Simulation summary

DFT (PBEsol) run on PbSiGe2 in C2/m finished: formation enthalpy = 0.21 eV atom⁻¹
DFT (r2SCAN) run on zirconium orthogermanate in I41/a, +1.5% biaxial strain in the (001) plane finished: V/N = 10.7 Å³ per atom; vs measured: unstrained ZrGeO4 (I41/a): volume = 10.41 Å³/atom (diffraction)
HSE12s run on HfSSe in P3m1, -4.5% biaxial strain in the (0001) plane finished: calculated bandgap energy = 0.57 eV
DFT (PBEsol) run on GaAl3N4 in Amm2, -1% biaxial strain in the (001) plane (remark: without LO-TO splitting) finished: highest optical phonon frequency at Γ = 725 cm⁻¹
SevenNet-l3i5 (machine-learned potential) run on Rh2IrSb in I4/mmm (remark: doubtful: it relaxed to a cell whose proportions differ from the given one's by over 8%; without LO-TO splitting) finished: highest optical phonon frequency at Γ = 151 cm⁻¹
DFT (PBEsol) run on BaMgCu2 in R-3m finished: lowest Γ-point phonon frequency excluding acoustic modes (imaginary reported as negative) = 62.90 cm⁻¹
DFT (r2SCAN) run on TeSe2 in C2, +0.8% uniaxial strain along [010] (remark: doubtful: the k-points may have missed a band edge, or a crossing of bands) finished: calculated bandgap energy = 1.18 eV
hybrid DFT (HSE06) run on CdGa2SnAs4 in I-42m finished: calculated bandgap energy = 0.58 eV
HSE06+D3(BJ) run on SiAsH in R3m, on the lattice of SiPH finished: calculated direct band gap = 3.731 eV
HSE12s+SOC run on W3Pd in Pm-3n finished: DOS within ~0.2 eV of E_F = 0.857 states/eV per atom
MACE-MPA-0+D3(BJ) (machine-learned potential) run on InSiTe3 in P-31m, -0.8% uniaxial strain along [1-100] finished: strain-induced change in total energy = 0.337 meV per atom, axial stress under uniaxial loading (tensile positive) = -0.442 GPa
vdW-DF-C09 run on Li2BaP2 in I4/mmm (remark: doubtful: the gap is so narrow that the bands may be crossed or inverted) finished: calculated bandgap energy = 0.14 eV